Calculated properties

MoW2O9 (space group Cmmm), uniaxial [001] strain of +1.5%, laterally clamped
functional: DFT (PBEsol)
calculated minimum vertical band gap: 1.016 eV

ZnMgY4Se8 (space group F-43m), pressure: 0.5 GPa
functional: DFT (PBEsol)
calculated minimum vertical band gap: 0.609 eV

h-BN (space group P63/mmc), uniaxial strain ∥ [1-100]: +1.6%
functional: GW (G0W0 from PBEsol)
calculated minimum vertical band gap: 5.058 eV
experimental value: BN (hexagonal (layered), P63/mmc): smallest direct gap 6.42 eV (film, 300 K, photocurrent excitation spectroscopy)

In2SeS (space group R3m)
functional: HSE06@PBE
calculated minimum vertical band gap: 0.967 eV

ZnHgS2 (space group P3m1), (0001) biaxial strain, ε = -2.4%
functional: DFT (PBEsol)
calculated minimum vertical band gap: 0.313 eV

GaAlB2N4 (space group Cm)
functional: PBE+D3
calculated minimum vertical band gap: 3.982 eV

Ga2PAs (space group Pmn21)
functional: GW (G0W0 from PBE)
calculated minimum vertical band gap: 1.573 eV
experimental value: GaP0.5As0.5 (alloy, F-43m): smallest direct gap 2.04 eV (polycrystal, 1e+17 carriers per cm³, 300 K, electroreflectance)

Zr2CaSrO6 (space group P4/mmm)
functional: hybrid DFT (HSE06)
calculated minimum vertical band gap: 5.275 eV

Al2PAs (space group P-4m2), [100]–[001] shear strain: +3%
functional: PBE0
calculated minimum vertical band gap: 2.828 eV

Zn2SnGeO6 (space group R3), +0.75% biaxial strain in the (0001) plane
functional: HSE06@PBE
calculated minimum vertical band gap: 2.843 eV

K2SbNbO6 (space group Pmm2), under biaxial strain of -3% in the (100) plane, other dimensions fixed
functional: DFT (r2SCAN)
calculated minimum vertical band gap: 2.816 eV

zincblende SiGe
functional: GW (G0W0 from PBE)
calculated minimum vertical band gap: 2.122 eV

Ga3PAs2 (space group I-4m2)
functional: PBE0
calculated minimum vertical band gap: 2.031 eV

As2Si3O9 (space group P63/m)
functional: PBE+D3
calculated minimum vertical band gap: 4.920 eV

WMoSe2Te2 (space group P3m1), +3% biaxial strain in the (0001) plane, other dimensions held
functional: DFT-LDA
calculated minimum vertical band gap: 0.883 eV

stishovite (SiO2) (space group P42/mnm), +1.2% uniaxial strain along [110]
functional: DFT (r2SCAN)
calculated minimum vertical band gap: 6.396 eV
experimental value: unstrained SiO2 (P42/mnm): optical gap 8.75 eV (single crystal, 290 K, optical absorption threshold)